Simulation summary

Compound	Symmetry	Method	Remark	Result	measured
rhombohedral CoCu5Sn6	R-3, no. 148	SevenNet-l3i5 (machine-learned potential)	-	G_VRH 18.63 GPa; VRH Young's modulus 51.84 GPa; second-order elastic constant C11 95.46 GPa; second-order elastic constant C12 79.95 GPa; second-order elastic constant C13 60.53 GPa; second-order elastic constant C33 122.2 GPa	-
orthorhombic B3PAsSb	Imm2, no. 44	MACE-MPA-0 (machine-learned potential)	-	G_VRH 62.79 GPa; VRH Young's modulus 166.0 GPa; ν (Hill average) 0.322; Vickers hardness (empirical model) 9.481 GPa; longitudinal sound velocity v_l (polycrystalline) 6.948 km/s; shear sound speed (polycrystalline) 3.560 km/s	-
cubic zinc(II) sulfide	-	MACE-MPA-0 (machine-learned potential)	-	G_VRH 31.00 GPa; VRH Young's modulus 81.17 GPa; second-order elastic constant C11 93.14 GPa; second-order elastic constant C12 59.76 GPa; second-order elastic constant C44 46.87 GPa; ν (Hill average) 0.309	shear modulus 31.2 GPa (β), Young's modulus 74.5 GPa (zinc blende), C11 102 GPa (sphalerite, single crystal, 298 K), C12 64.75 GPa (cubic, single crystal, 293 K), C44 46.3 GPa (zinc blende), Poisson's ratio 0.318 (isotropic average of measured elastic constants)
InGaNAs	R3m	PET-MAD-S 1.6 (machine-learned potential)	-	G_VRH 44.41 GPa; VRH Young's modulus 114.3 GPa; second-order elastic constant C11 160.0 GPa; second-order elastic constant C12 53.69 GPa; second-order elastic constant C13 48.19 GPa; second-order elastic constant C33 186.0 GPa	-
CsLiWO4	F-43m	PBE	-	G_VRH 12.28 GPa; VRH Young's modulus 32.67 GPa; second-order elastic constant C11 40.80 GPa; second-order elastic constant C12 27.65 GPa; second-order elastic constant C44 18.64 GPa	-
BiVO4	Cmmm	SevenNet-l3i5 (machine-learned potential)	-	G_VRH 62.79 GPa; VRH Young's modulus 165.1 GPa	-
tetragonal PbFe2SnO6	P4/mmm, no. 123	PET-OMat-S (machine-learned potential)	-	G_VRH 55.58 GPa; VRH Young's modulus 147.4 GPa; second-order elastic constant C11 177.9 GPa; second-order elastic constant C12 123.4 GPa; second-order elastic constant C13 114.0 GPa; second-order elastic constant C33 218.2 GPa	-
trigonal CdZn2O3	P3m1, no. 156	PBEsol	doubtful	G_VRH 28.35 GPa; VRH Young's modulus 79.08 GPa; second-order elastic constant C11 159.8 GPa; second-order elastic constant C12 100.9 GPa; second-order elastic constant C13 101.3 GPa; second-order elastic constant C33 210.7 GPa	-